Task: estimate the DFT-r2SCAN result for PaNi2B2 (space group I4/mmm) (remark: the magnetic order is undecided).
Answer: net moment 0.00 μB/atom

Q: What does DFT-r2SCAN give for CoLuSi (space group Pnma, #62)?
A: The density is 9.24 g/cm³, the energy above competing phases is -26 meV/atom, the cohesive energy is 5.29 eV/atom and the states at Fermi level is 0.58 per eV per atom.

Task: estimate the DFT-r2SCAN result for Tl3LiSb4O12 (space group P3, #143).
Answer: volume 17.5 Å³/atom

Q: What does DFT-r2SCAN give for FeCrB2O6 (space group R-3, #148)?
A: The largest atomic moment is 3.96 μB, the magnetisation is 0.27 T and the lead of parallel spins over the best other order is -92 meV per magnetic atom.

Task: estimate the r²SCAN+U+rVV10 result for MnNa2Cl4 (space group Pbam, #55) (remark: the magnetic order is undecided).
Answer: net moment 0.00 μB/atom

Task: estimate the r²SCAN+U+rVV10 result for TcMnO3 (space group R-3, #148).
Answer: largest atomic moment 4.04 μB, magnetisation 0.42 T and lead of parallel spins over the best other order -185 meV per magnetic atom

Q: What does DFT-PBE give for MgPdSn (space group Pnma)?
A: The calculated band gap is 0.00 eV.

Q: What does HSE06 with 20% exact exchange give for MoSbO4 (space group I4_1md, #109) (share: 20)?
A: The band gap by HSE06 with 20% exact exchange is 0.00 eV.

Q: What does DFT-HSE06 give for BaSO4 (space group I4/mmm, #139)?
A: The volume is 47.8 Å³/atom.
As measured, BaSO4 (Pnma) has a volume of 14.45 Å³/atom (diffraction).

Task: estimate the DFT-r2SCAN result for Ni3CoGe3Sb (space group Pm, #6) (spin polarization neglected).
Answer: energy of formation -0.17 eV/atom

Q: What does r²SCAN+rVV10 give for ZnGaSbTe (space group R3m)?
A: The shear modulus is 30 GPa and the Young's modulus is 76 GPa.

Task: estimate the diffusion Monte Carlo on cohesion (with LDA's fixed nodes) result for Na3As-type Na3Sb.
Answer: cohesive energy by diffusion Monte Carlo 2.05 eV per atom

Task: estimate the r²SCAN with independent particles and HSE06's gap, at 589 nm result for LaAl2B3O9 (space group P321, #150) (gap: HSE06, wavelength: 589, thickness: 500).
Answer: refractive index at 589 nm 1.74 and birefringence at 589 nm 0.040

Q: What does DFT-PBE give for LuBS3 (space group Pna2_1, #33)?
A: The volume is 18.7 Å³/atom.

Task: estimate the DFT-r2SCAN result for EuRhGa3 (space group Cmcm).
Answer: largest atomic moment 6.71 μB, magnetisation 0.00 T, size of the spin polarisation at Fermi level 0.0 % and lead of parallel spins over the best other order -10 meV per magnetic atom

Task: estimate the DFT-r2SCAN result for In2CaS4 (space group P3m1, #156).
Answer: volume 25.3 Å³/atom
Experimentally, In2CaS4 (Fd-3m) has a volume of 22.33 Å³/atom (diffraction).